## Sn2GeSi (space group P-4m2)
GFN1-xTB (tight binding) results
shear modulus (Hill average): 15.84 GPa
Young's modulus (Hill average): 43.99 GPa
elastic constant C11: 82.78 GPa
elastic constant C12: 60.32 GPa
elastic constant C13: 55.31 GPa
elastic constant C33: 84.05 GPa

## tetragonal WRuRhAl (space group P4mm, tetragonal)
DFT (r2SCAN) results
energy of formation: -0.50 eV/atom

## antifluorite Mg$_{2}$Si, -1.5% uniaxial strain along [001]
PBEsol on HSE06 bands + SOC results
electron mobility at 300 K (mean over directions): 588.6 cm²/(V s)
electron mobility at 300 K (along the stress): 373.4 cm²/(V s)
electron mobility at 300 K (across the stress, on average): 696.2 cm²/(V s)
hole mobility at 300 K (mean over directions): 186.4 cm²/(V s)
hole mobility at 300 K (along the stress): 197.4 cm²/(V s)
hole mobility at 300 K (across the stress, on average): 180.9 cm²/(V s)
expt.: unstrained Mg2Si (Fm-3m): hole mobility 65 cm²/(V s) (300 K, Hall mobility); unstrained Mg2Si (antifluorite, Fm-3m): electron mobility 400 cm²/(V s)

## fluorite-type HgF$_{2}$, at 1.5 GPa
DFT (r2SCAN) results
mean electron mass: 0.31 m_e

## rhombohedral BaTiO$_{3}$, +3% uniaxial strain along [0001], other dimensions held
DFT (r2SCAN) results
remark: doubtful
hole mass (harmonic mean over directions): 1.277 m_e

## D03 Cu$_{3}$Al, at 10 GPa
DFT-PBEsol results
volume: 11.3 Å³/atom

## tetragonal SnSi$_{3}$ (space group P$\bar{4}$m2, tetragonal), +1.5% biaxial strain in the (001) plane
PET-OMat-S (machine-learned potential) results
volume: 24.2 Å³/atom

## tetragonal B$_{2}$NP (space group P$\bar{4}$m2, tetragonal), +4.5% uniaxial strain along [001], other dimensions held
GW (G0W0 from LDA) results
calculated smallest direct gap: 1.803 eV

## rhombohedral GeC (space group R$\bar{3}$m, rhombohedral), +2% uniaxial strain along [1-100]
GFN1-xTB (tight binding) results
mean electron mass: 0.14 m_e

## GaAlPSb (space group Pmm2), -2.4% uniaxial strain along [010]
PBE+D3(BJ) results
energy relative to the unstrained cell: 4.786 meV/atom
uniaxial stress, positive in tension: -2.659 GPa

## trigonal Ta$_{2}$VWC$_{2}$ (space group P3m1, trigonal)
DFT-PBEsol results
elastic constant C33: 495.8 GPa
elastic constant C44: 116.9 GPa
Drude plasma energy (mean over directions): 4.386 eV
Drude plasma energy (in the basal plane): 4.280 eV
Drude plasma energy (along c): 4.593 eV
resistivity times mean free path, ρλ (mean over directions): 12.93 10⁻¹⁶ Ω m²

## hexagonal NiSb
MACE-MPA-0 (machine-learned potential) results
elastic constant C44: 65.29 GPa
Poisson's ratio (Hill average): 0.276
longitudinal speed of sound in a polycrystal: 4.680 km/s
transverse speed of sound in a polycrystal: 2.605 km/s
elastic Debye temperature: 331.1 K